Benchmark for CaAlTaO5 (P21/c)

Volume: measured: 12.47 Å³/atom (170 K, diffraction) | calculated: DFT-r2SCAN 12.59 Å³/atom